Crystal  Symmetry  lab value  Theory  Remark  Mean atomic volume [Å^3/atom]
L12 FePd3  -  -  r²SCANh  -  14
Pd2In3  P-3m1, trigonal  -  BLYP  -  22
CdCl2 (cadmium dichloride)  R-3m, rhombohedral  volume 24.94 Å³/atom (diffraction)  PET-MAD (a learned potential that was trained on r²SCAN), at its own relaxed structure and not DFT's  -  26
Tl3AsSe3  R3m  volume 28.50 Å³/atom (diffraction)  vdW-DF3-opt2  -  29
fcc caesium  -  Cs (Im-3m): volume 111.66 Å³/atom (78 K, diffraction)  revPBE  -  130
rhombohedral CsGeCl3  R3m  -  vdW-DF3-opt2  -  31
Pd2ZrGa  Fm-3m, cubic  -  r²SCAN0  -  16
delafossite silver indium oxide  -  volume 14.63 Å³/atom (diffraction)  revPBE  -  16
IrS2  Pnma  volume 16.54 Å³/atom (diffraction)  BEEF-vdW  -  17
β-tripotassium hexafluoroaluminate  -  -  optB88-vdW  -  15
K3SmGa3B12S12I  P6_322, hexagonal  volume 21.05 Å³/atom (293 K, diffraction)  GGA-PBEsol  -  21
copper(II) aluminate spinel  -  volume 9.33 Å³/atom (diffraction)  revPBE+D3  -  10
HgCl2 (mercury dichloride)  Pnma, orthorhombic  volume 27.37 Å³/atom (diffraction)  GGA-PBEsol  it relaxed far from the starting structure  28
fcc Ca  Fm-3m  volume 43.63 Å³/atom (299 K, diffraction)  r²SCAN  -  43
HoB2 (holmium diboride)  P6/mmm, hexagonal  volume 11.85 Å³/atom (diffraction)  PBE0  -  12
Na2CdGe2Se6  Cc, monoclinic  volume 27.11 Å³/atom (296 K, diffraction)  revTPSS  -  28
orthorhombic europic fluoride  -  volume 12.74 Å³/atom (diffraction)  LAK  -  13
AlB2-type scandium diboride  -  volume 10.08 Å³/atom (diffraction)  LAK  -  10
β-brass (CuZn)  Pm-3m  volume 12.77 Å³/atom (diffraction)  revPBE  -  13
KTaO3 (potassium tantalum oxide)  Pm-3m, cubic  volume 12.69 Å³/atom (298 K, diffraction)  LDA  -  12
Cu2Sb  P4/nmm  volume 16.28 Å³/atom (diffraction)  optB88-vdW  -  17
spinel mercury chromium selenide  -  -  r²SCAN0  -  22
tetragonal perovskite barium titanium oxide  -  volume 12.86 Å³/atom (diffraction)  r²SCAN0  -  13
δ-AuSn  P63/mmc  volume 22.35 Å³/atom (diffraction)  HSE  -  23